Formula; Space group; System; Theory; Remark; Theoretical energy band gap [eV]; experimental value
MgF2 (magnesium fluoride); -; (110)-oriented slab, t ≈ 10 Å, outermost F atoms replaced with Br; r2SCAN+D3(BJ)-ATM; -; 1.69; -
LaSb; P4/mmm; (110) surface, 14.6 Å film; optB86b-vdW; -; 0.00; bulk LaSb (NaCl type, Fm-3m): band gap = 0 eV (a metal, no gap)
Al3Cu; R-3m; (11-20) face, 5.6 Å thick; HSE06; -; 0.00; -
RuPtP; F-43m; (110) surface, 15.7 Å film; HSE06; -; 0.00; -
MoBaSbO6; P312; -; HSE06; doubtful: the cell's symmetry or starting geometry may have kept it from a lower structure; 0.00; -
ordered BiSbS1.5Te1.5; Pm; -; r2SCAN; -; 0.42; -
GaMg4Ba5; P4/mmm; (101) face, 8.1 Å thick; r2SCAN; -; 0.00; -
AlPd2Pt; I4/mcm; (101) face, 8.9 Å thick; HSE06; -; 0.00; -
BaO3; Aea2; (010) face, 10.7 Å thick; r2SCAN+D3(BJ); -; 3.10; -
Ti4SnBiN2; P-6m2; (11-20) surface, 4.8 Å film; AM05; -; 0.00; -
ordered Ba0.5Sr0.5SnO2; Pmm2; -; HSE06; -; 2.00; -
Ag2GeS3; Imm2; (010) surface, 11.6 Å film; BEEF-vdW; -; 0.29; bulk Ag2GeS3 (Cmc21): band gap = 1.98 eV (optical absorption edge)